First-principles data

RhSi [P21/c], (010) surface, 9.2 Å film | PBEsol | electron work function 4.56 eV
Pd$_3$Ir [Pm-3m] | PBE | compression modulus 211 GPa
InAlPSb [Cm] | PBEsol (remark: doubtful: it includes the strain energy of another functional's geometry) | formation energy per atom -0.20 eV per atom
ferroelectric lithium metaniobate, neutral niobium-site vacancy, 40-atom supercell, elemental reference states | LDA (remark: doubtful: it includes the strain energy of another functional's geometry) | ΔE$_f$ 18.32 eV
NbTiCN [C2/m] | PBEsol | mean density of states in a window of roughly ±0.2 eV centred on E$_F$ 0.353 states/eV per atom | isotropic shear modulus μ (Hill approximation) 195.4 GPa | Young's modulus E in the Hill approximation 481.9 GPa | Voigt-Reuss-Hill Poisson ratio ν$_{VRH}$ 0.233 | polycrystalline P-wave velocity 9.107 km s⁻¹ | S-wave velocity of the polycrystalline material 5.370 km s⁻¹; vs experiment: NbTiCN (alloy, Fm-3m): Young's modulus = 460 GPa (sound velocity), Poisson's ratio = 0.22 (sound velocity)
tetragonal rutile tin(IV) oxide, (001) facet, thickness t = 6.5 Å | r2SCAN | EA 6.09 eV; vs experiment: SnO2 (P42/mnm): electron affinity = 4.8 eV
WMoS4 [P-6m2], Nb substituting for Mo, under +3% of biaxial strain in the (0001) plane, 1 in 4 | GFN1-xTB (tight binding) | calculated width of the largest electronic gap close to E$_F$ 1.025 eV | calculated gap between the highest occupied and lowest unoccupied levels 0.000 eV; vs experiment: undoped WMoS4 (alloy, P63/mmc): band gap = 1.4 eV (photoluminescence at ambient conditions)
Ga2AlAsSb2 [P3m1] | SevenNet-l3i5 (machine-learned potential) | formation energy per atom -0.20 eV per atom